Calculated properties

compound & symmetry & experimental value & theory & remark & result \\
\hline
aragonite (CaCO$_{3}$) & - & a = 4.96, b = 7.964, c = 5.742 Å (aragonite, single crystal, 300 K, Pmcn setting, single-crystal XRD, on the paper's own axes) & HSE06 & - & lattice constant a 5.768 Å; b lattice parameter 4.964 Å; c-axis length 7.968 Å \\
AlB2-type HfB$_{2}$ & #191 & a = 3.142, c = 3.476 Å & vdW-DF-cx & - & lattice constant a 3.137 Å; c-axis length 3.469 Å \\
ZrW2O8 & P213 & a = 9.155 Å (diffraction) & BLYP & - & lattice constant a 9.360 Å \\
Fe2P-type Pt2Ge & P-62m & a = 6.67, c = 3.52 Å (C22) & BEEF-vdW & - & lattice constant a 6.816 Å; c-axis length 3.600 Å \\
orthorhombic potassium iron oxide (KFeO$_{2}$) & #61 & a = 5.6, b = 11.26, c = 15.941 Å (320 K, neutron powder diffraction, on the paper's own axes) & r²SCAN+D3 & - & lattice constant a 5.526 Å; b lattice parameter 11.102 Å; c-axis length 15.870 Å \\
orthorhombic rubidium copper zirconium sulfide (RbCuZrS$_{3}$) & #63 & a = 3.76 Å (single crystal, 293 K, single-crystal X-ray diffraction, on the paper's own axes) & BLYP & - & lattice constant a 3.865 Å; b lattice parameter 15.249 Å; c-axis length 10.051 Å \\
rhombohedral Ni3 O6 Te1 & #146 & a = 5.106, c = 13.762 Å (295 K, X-ray powder diffraction) & rev-vdW-DF2 & - & lattice constant a 5.118 Å; c-axis length 13.828 Å \\
orthorhombic barium samarium indium selenide (Ba$_{2}$SmInSe$_{5}$) & #36 & a = 4.287, b = 18.805, c = 13.25 Å (153 K, diffraction, on the paper's own axes) & revPBE & - & lattice constant a 4.367 Å; b lattice parameter 19.588 Å; c-axis length 13.637 Å \\
A15 Nb$_{3}$Pb & - & a = 5.27 Å (Cr3Si type) & r²SCAN0 & - & lattice constant a 5.322 Å \\
Magnéli phase V5O9 & P-1 & a = 5.467, b = 7.007 Å (X-ray diffraction, on the paper's own axes) & r²SCAN+rVV10 & - & lattice constant a 5.468 Å; b lattice parameter 6.965 Å; c-axis length 8.346 Å; interaxial angle alpha 69.40 °; β 74.99 °; γ 70.65 ° \\
triclinic niobium bromide (NbBr$_{5}$) & #2 & - & LDA & - & lattice constant a 6.301 Å; b lattice parameter 6.837 Å; c-axis length 9.319 Å; interaxial angle alpha 108.70 °; β 90.74 °; γ 116.42 ° \\
orthorhombic SiSe$_{2}$ & - & a = 6.003 Å (quoted from Pearson's Handbook, on the paper's own axes) & revTPSS & it relaxed far from the starting structure & lattice constant a 7.274 Å; b lattice parameter 12.823 Å; c-axis length 5.889 Å \\
fcc Ca & - & a = 5.582 Å (293 K) & revPBE+D3 & - & lattice constant a 5.438 Å \\
CdCl2-type NiCl$_{2}$ & - & a = 3.478, c = 17.41 Å & revPBE & it relaxed far from the starting structure & lattice constant a 3.540 Å; c-axis length 23.718 Å \\
defect chalcopyrite HgGa2Se4 & I-4 & a = 5.715, c = 10.78 Å (defect chalcopyrite, 298 K) & revTPSS & - & lattice constant a 5.802 Å; c-axis length 10.834 Å \\
monoclinic Ge1 S3 Sn1 & #14 & b = 10.22, c = 6.873 Å (on the paper's own axes) & AM05 & - & lattice constant a 7.962 Å; b lattice parameter 10.470 Å; c-axis length 6.822 Å; β 104.90 ° \\
α-GdC$_{2}$ & - & a = 3.722, c = 6.295 Å & PBE0 & - & lattice constant a 3.727 Å; c-axis length 6.249 Å \\
CuAl2-type Fe$_{2}$B & - & a = 5.109, c = 4.249 Å & BEEF-vdW & - & lattice constant a 5.082 Å; c-axis length 4.258 Å \\
scacchite (MnCl2) & R-3m & a = 3.686 Å (CdCl2 type) & r²SCANh & - & lattice constant a 3.701 Å; c-axis length 18.227 Å \\
KCN & Pmmn & a = 4.192 Å (5 K, neutron powder diffraction, on the paper's own axes) & BEEF-vdW & - & lattice constant a 4.282 Å; b lattice parameter 6.269 Å; c-axis length 5.383 Å \\
tetragonal Bi2 O2 Se1 & #139 & a = 3.88, c = 12.16 Å (tetragonal layered) & PBEsol & - & lattice constant a 3.875 Å; c-axis length 12.158 Å \\
rhombohedral B1 K1 O2 & #167 & a = 12.76, c = 7.34 Å (X-ray diffraction) & PBEsol & - & lattice constant a 12.713 Å; c-axis length 7.273 Å \\
orthorhombic Eu1 Li1 P1 Se4 & #40 & a = 10.559, b = 10.415, c = 6.492 Å (crystal structure refinement, on the paper's own axes) & optB86b-vdW & - & lattice constant a 9.726 Å; b lattice parameter 9.806 Å; c-axis length 7.267 Å \\
C15 Laves phase CeIr$_{2}$ & - & a = 7.571 Å (C15 Cu2Mg type) & PBE & - & lattice constant a 7.623 Å \\
orthorhombic intermetallic CaZn$_{2}$ & #74 & a = 4.591, b = 7.337, c = 7.667 Å (on the paper's own axes) & r2SCAN & - & lattice constant a 4.536 Å; b lattice parameter 7.329 Å; c-axis length 7.440 Å \\
cubic rubidium osmium oxide (RbOs$_{2}$O$_{6}$) & #227 & a = 10.114 Å (beta-pyrochlore, 300 K, structural refinement) & revPBE+D3 & - & lattice constant a 10.182 Å \\
SrAuSi3 & I4mm & a = 4.409, c = 9.947 Å & PBE0 & - & lattice constant a 4.397 Å; c-axis length 9.999 Å \\
orpiment (As$_{2}$S$_{3}$) & - & a = 4.22, b = 9.57, c = 11.46 Å (monoclinic layered orpiment, powder XRD, on the paper's own axes) & r²SCAN+D4 & - & lattice constant a 4.323 Å; b lattice parameter 9.697 Å; c-axis length 12.187 Å; β 110.29 ° \\
orthorhombic B2 Cs1 Nb1 O6 & #31 & a = 7.527, b = 3.988, c = 9.717 Å (diffraction, on the paper's own axes) & MS2 & - & lattice constant a 7.571 Å; b lattice parameter 4.009 Å; c-axis length 9.763 Å \\
cubic intermetallic HoPt$_{2}$ & #227 & a = 7.591 Å (powder X-ray diffraction) & rev-vdW-DF2 & - & lattice constant a 7.621 Å \\
tetragonal cesium mercury sulfide (Cs$_{2}$Hg$_{6}$S$_{7}$) & #102 & a = 14.063, c = 4.189 Å (215 K, diffraction) & rev-vdW-DF2 & - & lattice constant a 14.104 Å; c-axis length 4.199 Å \\
EuPd2Si2 & I4/mmm & a = 4.24, c = 9.863 Å (300 K, powder X-ray diffraction) & HSE06+D3 & - & lattice constant a 4.186 Å; c-axis length 9.756 Å \\